Calculated properties

compound  space group  system  theory  remark  result  measured
Ag3NbS4  P-43m  -  DFT-PBE  -  wavenumber of the lowest-lying optical phonon at the Brillouin zone centre (negative if imaginary) 42.13 cm-1  -
InAgPCl  P3m1  -  DFT-PBE  -  hole conductivity effective mass (directional harmonic mean) 0.199 m_e; G$_{Hill}$ 16.75 GPa; polycrystalline Young's modulus (Hill) 44.35 GPa; single-crystal elastic constant C11 70.57 GPa; single-crystal elastic constant C12 32.39 GPa  -
Li2V3O4F4  Pm  -  PBE+U  -  net magnetic moment μ 0.4 μB/atom  -
InBSb$_{2}$  P3m1  P = 6 GPa  r²SCAN+SOC  -  DOS within ~0.2 eV of E$_{F}$ 0.424 states/eV per atom; average Fermi velocity 8.025 10⁵ m/s  -
boron antimonide  -  nanosheet  r²SCAN+D3(BJ)  -  calculated E$_{g}$ (direct) 0.441 eV  -
YSi2NbO8  I-4m2  -  DFT (LDA)  doubtful: it includes the strain energy of another functional's geometry  formation enthalpy -3.2 eV per atom  -
3C-SiC  F-43m  +1.2% uniaxial strain along [001]  GLLB-SC  -  electron band mass 0.30 m_e  unstrained SiC (cubic, F-43m): electron mass 0.345 m_e (average mass at X valley)
Cu$_{10}$ScSr  P6/mmm  P = 4 GPa  DFT-PBE  -  dilatation ΔV/V -3.782 %  -
molybdenum trioxide  -  nanosheet  DFT-PBE  doubtful  d$_{max}$ from Mo to its first coordination shell 2.193 Å  -
Al$_{3}$ScLa$_{2}$O$_{9}$  Cmmm  -  MACE-MPA-0 (machine-learned potential)  -  wavenumber of the lowest-lying optical phonon at the Brillouin zone centre (negative if imaginary) -264.1 cm-1  -
ordered Ge$_{0.375}$Si$_{0.625}$  P3m1  -1.5% (0001) biaxial strain, out-of-plane dimension fixed  GW (G0W0 from PBE)  -  calculated VBM–CBM gap 0.8 eV  -
PZT 50/50  P4mm  -  DFT-PBE  -  wavenumber of the lowest-lying optical phonon at the Brillouin zone centre (negative if imaginary) 46.17 cm-1; average electronic part of the relative permittivity 6.171; zero-frequency electronic refractive index (directional average) 2.484; birefringence Δn (n$_{e}$ − n$_{o}$) -0.085  PbZr0.5Ti0.5O3 (alloy, P4mm): refractive index 2.54 (film, ellipsometry at 633 nm); PbZr0.5Ti0.5O3 (perovskite, P4mm): electronic permittivity 5.64 (film, spectroscopic ellipsometry)